First-principles data

Task: estimate the r²SCAN result for C14 TaCo2 (space group P63/mmc).
Answer: heat of formation -0.12 eV/atom

In experiments on undoped In2S3 (beta, tetragonal, I41/amd), the band gap is 2.0 eV (single crystal, optical absorption).
Q: What does HSE give for Ga substituting for In in In2S3 (space group R-3c) (1 in 12)?
A: The calculated largest eigenvalue gap in the neighborhood of the Fermi level is 1.429 eV and the calculated energy of the lowest unoccupied state relative to the highest occupied state is 1.429 eV.

Task: estimate the r²SCAN+SOC result for Au$_{2}$In$_{2}$Bi (space group No. 36) (remark: doubtful: it includes the strain energy of another functional's geometry).
Answer: heat of formation -0.13 eV/atom

Q: What does r²SCAN+D3(BJ) give for a neutral vacant lanthanum site (Va$_{\mathrm{La}}$) (next to 1 Ir) in La$_{5}$IrGa$_{2}$ (space group No. 55) (32 atoms per supercell)?
A: The D(E) averaged from about 0.4 eV below to about 0.4 eV above E$_{F}$ is 0.926 states/eV per atom.